Computed values

According to PBE+D3(BJ), KBiO2 (R-3m, no. 166) has an elastic-constant Debye temperature TD of 314.1 K.

According to PET-OMAD-S (machine-learned potential), AlTaO4 (Cmmm, no. 65) (external pressure of 9 GPa) (remark: without LO-TO splitting) has a top zone-centre optical mode of 875 1/cm.

According to DFT-r2SCAN, K2NaSbCl6 (Fm-3m, no. 225) has an average volume per atom of 29.8 Å³ per atom.

At the DFT-PBEsol level, WTeMo2O12 (Cm) (-1.5% biaxial strain in the (001) plane) shows a mean in-plane stress σ∥ (positive = tensile) of -6.474 GPa.

At the DFT-PBE level, rutile TiO2 (-1.2% isotropic strain within the (110) plane) shows an average volume per atom of 10.5 Å³ per atom. Experiment gives unstrained TiO2 (P42/mnm) a volume of 10.38 Å³/atom (diffraction).

According to DFT (LDA), Y2ScAlO6 (P-6m2, no. 187) (remark: without LO-TO splitting) has a top zone-centre optical mode of 854 1/cm.

At the PBE+D3(BJ) level, ordered In0.75Ga0.25Se (P3m1, no. 156) (uniaxially strained by -0.5% along [0001]) (remark: doubtful: the gap is so narrow that the bands may be inverted) shows a hole effective mass mh* harmonically averaged over directions of 0.108 m_0.

According to PBE+U, CuTaO3 (R-3c, no. 167) has an electron band mass of 0.58 m_0.

At the DFT-PBEsol level, Ag2ZnPbS4 (I-42m, no. 121) (+1.2% isotropic strain within the (100) plane) (remark: doubtful) shows an average DOS within approximately ±0.2 eV of the Fermi level of 0.274 states/eV per atom.

At the PET-OMat-S (machine-learned potential) level, half-Heusler LiMgP (F-43m) (+1% uniaxial strain along [110], other dimensions held) shows a strain energy of 0.620 meV per atom and a uniaxial normal stress (compression negative) of 1.078 GPa.

According to WC, cubic ReO3 (Pm-3m, no. 221) (+0.5% isotropic strain within the (110) plane) (remark: without LO-TO splitting) has a top zone-centre optical mode of 737 1/cm.

At the HSE06@PBE level, ordered CdTe0.75Se0.25 (P-43m, no. 215) ([001], [110] shear strain component = +3.6%) shows a computed band gap of 1.22 eV.

At the DFT-PBEsol level, SnGe2SiO8 (P3, no. 143) shows a formation energy from the elements of -1.87 eV per atom.

According to DFT (LDA), BiTeCl (P63mc) (-1% biaxial strain in the (0001) plane) has an average volume per atom of 30.3 Å³ per atom.

At the PET-OMat-S (machine-learned potential) level, ScZrRu3Ni3 (P-4m2, no. 115) (uniaxially strained by +1.6% along [110]) shows a strain energy of 1.924 meV per atom and a uniaxial normal stress (compression negative) of 2.675 GPa.

According to SevenNet-l3i5 (machine-learned potential), MnCoAgSn (F-43m) has an average volume per atom of 16.1 Å³ per atom.